DFT results

Lu₃GaO₆ (R3̄), point defect Cd_{Ga} (site 2 of 2), 1 in every 4 substituted | r2SCAN+rVV10 | computed widest band gap in the vicinity of the Fermi level 3.880 eV | computed highest occupied to lowest unoccupied eigenvalue gap 0.000 eV
InAlSb2 (R3m), (11-20) surface, 11.4 Å film | r2SCAN+rVV10 | valence band maximum below the vacuum level 4.94 eV
ordered Ga₀.₅Al₀.₅N (P3m1), neutral point defect Gaᵢ, 36-site supercell, all Δμ = 0 relative to the elemental phases | rSCAN (remark: doubtful: it includes the strain energy of another functional's geometry) | ΔEf 9.47 eV
ZnTe (F-43m), (110) surface, 10.7 Å film | DFT-PBEsol | computed band-gap energy 1.72 eV; vs expt.: bulk ZnTe (F-43m): band gap = 2.26 eV
SrCu₂O₃ (Cmmm), (100) slab, t_film = 7.8 Å | WC (remark: doubtful: it includes the strain energy of another functional's geometry) | γ_surf 1.01 J/m²
alpha-YAl₃, (0001) slab, t_film = 9.1 Å | PET-MAD-S 1.6 (machine-learned potential) | γ_surf 1.25 J/m²
2Ha-TaSe₂ | r2SCAN+D3(BJ) (remark: doubtful) | density of states within about 0.4 eV of the Fermi energy 0.623 states/eV per atom
1T-Nb2CS2 (P-3m1), sheet, 2 layers | PBE+D3(BJ) | average nearest-neighbor distance 2.326 Å | vertical height h between the lowest and highest atoms 14.15 Å | average layer-to-layer distance 8.484 Å
CaZn₂Sb₂ (P3̄m1), point defect As_{Sb}, 1 in every 12 substituted | DFT-PBEsol | density of states within about 0.4 eV of the Fermi energy 0.064 states/eV per atom
pyrite-type PtSb₂ | vdW-DF-cx (remark: doubtful: it includes the strain energy of another functional's geometry) | formation energy -0.38 eV per atom; vs expt.: formation enthalpy = -161 kJ/mol, or -0.556 eV per atom (at 298 K, by direct synthesis calorimetry)
Ag₃O₄ (P2₁/c), (010) slab, t_film = 13.8 Å | MACE-MPA-0 (machine-learned potential) | γ_surf 0.74 J/m²
Sb₂Se₃ (Pnma), freestanding sheet, 2 layers thick | PBE+D3 | electron affinity 4.50 eV; vs expt.: Sb2Se3 (Pnma): electron affinity = 4.15 eV
NaCl-type AgCl, (001) slab, t_film = 13.6 Å | DFT-r2SCAN (remark: doubtful: it includes the strain energy of another functional's geometry) | γ_surf 0.19 J/m²
InAlO3 (R3c) | DFT-PBEsol | volume 10.2 Å³/atom
Ag3Zn (Pm-3m), (111) surface, 11.5 Å film | vdW-DF | γ_surf 0.85 J/m²
alpha-ThSi2-type SrSi₂, (100) slab, t_film = 4.4 Å | DFT-r2SCAN (remark: doubtful) | density of states within about 0.2 eV of the Fermi energy 0.574 states/eV per atom
galena (PbS) (Fm3̄m), (001) slab, t_film = 11.9 Å | DFT-PBE (remark: doubtful: it includes the strain energy of another functional's geometry) | γ_surf 0.16 J/m²
ordered Hf₀.₇₅Ti₀.₂₅C (R3̄m), neutral point defect V_{C} (next to 6 Hf), 32-site supercell, all Δμ = 0 relative to the elemental phases | DFT-PBE (remark: doubtful: it includes the strain energy of another functional's geometry) | ΔEf 1.44 eV
Ga6P3AsSb2 (Pm), Si substituting for P (site 2 of 3), 1 in 6 | DFT-PBEsol | lattice constant a 7.059 Å | b-axis lattice constant 3.963 Å | cell length c 9.941 Å | ⟨dNN⟩ (dopant site, 4-fold coordination) 2.392 Å | ΔV/V (per-atom volumes) 0.101 %
ordered Sn₀.₅Ge₀.₅O₂ (Cmmm) | DFT (LDA) | computed band-gap energy 0.90 eV
Nb₂Sn₂S₅ClSe₂ (Cm), dopants far apart | PBE+D3(BJ) (remark: doubtful) | pair interaction energy (negative = attractive) 0.292 eV
CdBrCl (Cm) | r2SCAN+D4 | volume 27.4 Å³/atom
FeB-type TiSi (Pnma), neutral H interstitial, 32-atom cell, Si-rich | DFT-r2SCAN | ΔEf 0.23 eV
Cs₂SiF₆ (Fm3̄m), neutral point defect V_{F}, 36-atom simulation cell | DFT-PBEsol | computed widest band gap in the vicinity of the Fermi level 4.823 eV | computed highest occupied to lowest unoccupied eigenvalue gap 1.372 eV
MgZn₅O₆ (Cm), neutral point defect V_{Zn} (site 4 of 5), 24-atom simulation cell | DFT-PBE | computed widest band gap in the vicinity of the Fermi level 1.224 eV | computed highest occupied to lowest unoccupied eigenvalue gap 0.000 eV
Si₃Sn₂Ge (Cm) | DFT-PBE | volume 26.1 Å³/atom
PbO (Pmn2₁), freestanding sheet, 2 layers thick | HSE06@PBE | valence band maximum below the vacuum level 5.45 eV
ordered Ge₀.₈₇₅Si₀.₁₂₅ (Pmm2), neutral point defect V_{Ge} (site 4 of 5), in-plane biaxial strain of +3%, (100) orientation (pseudocubic {110}), 32-atom simulation cell, Si-rich growth conditions | DFT-PBEsol | ΔEf 3.24 eV
ordered Ta₀.₅Nb₀.₅P (Imm2), (100) slab, t_film = 10.0 Å | MACE-MPA-0 (machine-learned potential) | γ_surf 2.07 J/m²
Hf₂Ta₃ (C2/m), (001) slab, t_film = 8.7 Å | DFT-PBEsol (remark: doubtful: it includes the strain energy of another functional's geometry) | γ_surf 2.40 J/m²
CuInO₂ (R3m), (112̄0) slab, t_film = 6.9 Å | DFT-r2SCAN (remark: doubtful: the gap is so narrow that the bands may be crossed or inverted) | computed band-gap energy 0.05 eV
La₄N₃H₃ (P2/m) | DFT-PBE (remark: doubtful: it includes the strain energy of another functional's geometry) | formation energy -1.14 eV per atom